- Ba2Sr2AgAuO4F2 [C2/m], 4 + 4 superlattice: HISS+SOC calculated electronic band gap 3.99 eV
- Mn₂CoNiSi₂ [#14], (2,2) superlattice: HSE06 hybrid DFT DOS within ~0.4 eV of EF 0.288 states/eV per atom, degree of spin polarisation around EF -18.88 %, highest spin moment of any atom 3.597 Bohr magnetons
- V₂CrAl [#131]: PET-OMat-S (machine-learned potential) C11 119.3 GPa, C12 203.8 GPa, C13 106.8 GPa, C33 283.3 GPa, C44 50.05 GPa, highest zone-center phonon frequency of the computed cell 382.0 cm-1
- CsCl-type PdCu: HSE06 hybrid DFT volume 13.5 Å3/atom; vs measured: volume 13.34 Å³/atom (diffraction)
- Mg₂Zn₂SSe₃ [#42], (3,3) superlattice: GGA-PBEsol volume 23.3 Å3/atom
- Fe₃Pd₂Pt₂Ni [#107], (1,1) superlattice: r2SCAN meta-GGA DOS within ~0.4 eV of EF 0.624 states/eV per atom, degree of spin polarisation around EF -56.22 %, highest spin moment of any atom 3.463 Bohr magnetons, orbital magnetic moment of the most magnetic element 0.059 Bohr magnetons
- SnGeSeTe [#160]: r2SCAN meta-GGA me* 0.24 m_0
- FeNiPd₃Au [#51], (2,2) superlattice: GGA-PBEsol volume 13.9 Å3/atom
- NaLiTa₂O₆ [#146], (2,2) superlattice: WC (remark: doubtful: it includes the strain energy of another functional's geometry) formation enthalpy -2.79 eV/atom
- Ta₂CSeTe, 2D sheet, bilayer, parallel stacking, Te over Ta: r²SCAN+D3(BJ) unit-cell edge length a 3.366 Å, nearest-neighbor distance averaged over all atoms 2.431 Å, geometric thickness (center to center of the outermost atoms) 15.38 Å, center-to-center interlayer distance 9.336 Å
- V₂Ru₃Ir₃ [#166], (1,1) superlattice: GGA-PBEsol bulk modulus B 333 GPa
- Ta₅Cu [#123]: HSE06 hybrid DFT formation enthalpy 0.07 eV/atom
- HfTiC [#160], (1,1) superlattice: PET-OMAD-S (machine-learned potential) formation enthalpy -0.68 eV/atom
- Hf₆MnInBi [#174]: WC DOS within ~0.4 eV of EF 0.954 states/eV per atom
- LiBaCaCuO₄ [#25], (2,2) superlattice: SevenNet-l3i5 (machine-learned potential) formation enthalpy -1.87 eV/atom
- TaNbCo₄ [#216], (1,1) superlattice: AM05 calculated electronic band gap 0.00 eV
- Ba4Hg3Ga [Pmm2]: r2SCAN meta-GGA formation enthalpy -0.50 eV/atom
- Cs2BiSbTe4 [Pm], 1 + 1 superlattice: PBEsol+D3(BJ) me* 0.14 m_0
- CsRbBr₂Cl₄ [#166], (2,2) superlattice: SevenNet-l3i5 (machine-learned potential) formation enthalpy -1.13 eV/atom
- BaAuAs [#194]: optPBE-vdW reflectance at 589 nm 52.50 %, refractive index at 589 nm 3.599, extinction coefficient at 589 nm 3.026, refractive index at 193 nm 1.492, extinction coefficient at 193 nm 1.780
- Mg2Ag2AsP [P4mm], 1 + 1 superlattice: DFT-LDA (remark: doubtful: it includes the strain energy of another functional's geometry) formation enthalpy -0.27 eV/atom
- TiGaRuIr [#216], (1,1) superlattice: RPA@r²SCAN formation enthalpy -0.85 eV/atom
- O1-NiO₂ [#164]: EV93 me* 0.87 m_0
- HfZrNi₂Cu₂Al₂ [#156], (1,1) superlattice: r2SCAN meta-GGA volume 14.7 Å3/atom